Simulation summary

| Compound | Symmetry | System | Theory | Remark | Maximum local spin moment [μB] | observed |
|---|---|---|---|---|---|---|
| monoclinic nickel tungstate | - | - | TM | not the ground state | 1.621 | ordered moment 2.25 μB (single crystal, for Ni, single-crystal neutron diffraction) |
| La2Y2Lu2O9 | P-3m1 | Hf substituting for Y, 1 in 6 | r²SCAN | - | 0.063 | - |
| AgTl2CrCl6 | #12 | (010) face, 10.3 Å thick film | HSE06 | - | 2.832 | - |
| Tb2O2Te | I4/mmm | - | HSE06 | - | 5.902 | - |
| TlCuBiCl6 | #5 | (100) face, 3.5 Å thick film | LDA | - | 0.448 | - |
| InCrO3 | #148 | (0001) face, 9.4 Å thick film | r²SCAN | - | 2.579 | - |
| ferrous pyrophosphate | #14 | - | r²SCAN+rVV10 | - | 3.519 | - |
| MgMnAu2 | - | (110) film, about 9 Å thick, with Zn for the outermost Mg | HSE03 | - | 4.621 | - |